[PBEsol ΔSCF, scaled to measurement] Sr₂Hf₃O₈ in C2/m: predicted lowest Ce³⁺ 4f → 5d excitation energy = 3.85 eV
[r2SCAN+U ΔSCF, scaled to measurement] Sr₂MgH₆ in P3̄m1: predicted lowest Ce³⁺ 4f → 5d excitation energy = 3.28 eV
[r2SCAN+U ΔSCF, scaled to measurement] Li₃GdI₃Br₃ in Cm: predicted lowest Ce³⁺ 4f → 5d excitation energy = 3.22 eV
[PBEsol ΔSCF, scaled to measurement] KNa2GdBr6 in R3: predicted lowest Ce³⁺ 4f → 5d excitation energy = 3.64 eV
[r2SCAN+U ΔSCF, scaled to measurement] CaSc2O4 in Pnma: predicted lowest Ce³⁺ 4f → 5d excitation energy = 2.66 eV
[r2SCAN+U ΔSCF, scaled to measurement] barium yttrium oxide (BaY₂O₄) in Pnma, site: Ba: predicted lowest Ce³⁺ 4f → 5d excitation energy = 3.01 eV
[r2SCAN+U ΔSCF, scaled to measurement] Gd3AlO6 in Cmc21: predicted lowest Ce³⁺ 4f → 5d excitation energy = 2.97 eV
[r2SCAN+U ΔSCF, scaled to measurement] norsethite barium magnesium carbonate in R3̄c: predicted lowest Ce³⁺ 4f → 5d excitation energy = 3.87 eV
[PBEsol ΔSCF, scaled to measurement] NaBa4Al2B8O18Cl3 in P42nm: predicted lowest Ce³⁺ 4f → 5d excitation energy = 3.98 eV
[PBEsol ΔSCF, scaled to measurement] Tl3GdI6 in C2: predicted lowest Ce³⁺ 4f → 5d excitation energy = 3.41 eV
[r2SCAN+U ΔSCF, scaled to measurement] α-BaSn(PO₄)₂: predicted lowest Ce³⁺ 4f → 5d excitation energy = 4.16 eV
[r2SCAN+U ΔSCF, scaled to measurement] Sr₅B₄TeO₁₄ in P4/mnc: predicted lowest Ce³⁺ 4f → 5d excitation energy = 3.18 eV
[r2SCAN+U ΔSCF, scaled to measurement] Li₃LuBr₆ in C2: predicted lowest Ce³⁺ 4f → 5d excitation energy = 3.44 eV
[PBEsol ΔSCF, scaled to measurement] KGd(CO3)2 in P3m1 (remark: in a strongly distorted host): predicted lowest Ce³⁺ 4f → 5d excitation energy = 3.72 eV
[PBEsol ΔSCF, scaled to measurement] BaSiO3 in P212121: predicted lowest Ce³⁺ 4f → 5d excitation energy = 3.71 eV